Simulation summary

DFT-r2SCAN run on MoMnP in P-62m finished: magnetic moment = 0.00 μB/atom
DFT-r2SCAN run on VCuGe2 in P4/nmm, No. 129 finished: magnetic moment = 0.00 μB/atom
DFT-r2SCAN run on SrAg2TeO6 in P21/c finished: magnetic moment = 0.00 μB/atom
DFT-r2SCAN run on PuTcB4 in Pbam, No. 55 finished: magnetic moment = 0.00 μB/atom
r²SCAN+U run on rosiaite-type manganese antimonate finished: magnetic moment = 0.00 μB/atom [experimental value: saturation moment per atom 0.5444 μB (powder, in a saturating field, 2.4 K, pulsed-field magnetisation up to 25 T)]
DFT-r2SCAN run on Ni2RhCu5 in Pbam, No. 55 finished: magnetic moment = 0.00 μB/atom
DFT-r2SCAN run on Ta6FeGa2 in P-62m, No. 189 finished: magnetic moment = 0.04 μB/atom
DFT-r2SCAN run on Sc5HfCo6 in Cmmm, No. 65 finished: magnetic moment = 0.16 μB/atom
DFT-r2SCAN run on CeBeGeH in P4/nmm, No. 129 finished: magnetic moment = 0.25 μB/atom
DFT-r2SCAN run on Fe4Pt5Ag in P4/mmm, No. 123 finished: magnetic moment = 1.46 μB/atom
DFT-r2SCAN run on La8Ir4Pt in C2/m, No. 12 finished: magnetic moment = 0.03 μB/atom
r²SCAN+U run on LiCr2TiO6 in P1, No. 1 finished: magnetic moment = 0.50 μB/atom
DFT-r2SCAN run on GdNiSb2 in P4/nmm finished: magnetic moment = 0.00 μB/atom
DFT-r2SCAN run on Ni2IrB in Cmcm, No. 63 finished: magnetic moment = 0.17 μB/atom
DFT-r2SCAN run on 6H-Ba3ZnRu2O9 finished: magnetic moment = 0.00 μB/atom
r²SCAN+U run on Cs4Ag3NpBr12 in Im-3m, No. 229 finished: magnetic moment = 0.15 μB/atom
DFT-r2SCAN run on Y2ScZn2 in Immm, No. 71 finished: magnetic moment = 0.23 μB/atom
r²SCAN+U+rVV10 run on CsSrCrCl6 in P312, No. 149 finished: magnetic moment = 0.33 μB/atom
DFT-r2SCAN run on Yb3B5O12 in Pmna, No. 53 finished: magnetic moment = 0.15 μB/atom
DFT-r2SCAN run on BiRuO4 in P21/c, No. 14 finished: magnetic moment = 0.00 μB/atom
DFT-r2SCAN run on WMnP in P21/m, No. 11 finished: magnetic moment = 0.00 μB/atom
DFT-r2SCAN run on HfMo3Fe8 in P3m1, No. 156 finished: magnetic moment = 1.72 μB/atom
DFT-r2SCAN run on Sc9MgIn2 in P4/mmm, No. 123 finished: magnetic moment = 0.45 μB/atom
r²SCAN+rVV10 run on C14H28CoN2O16P4 in P-1, No. 2 finished: magnetic moment = 0.05 μB/atom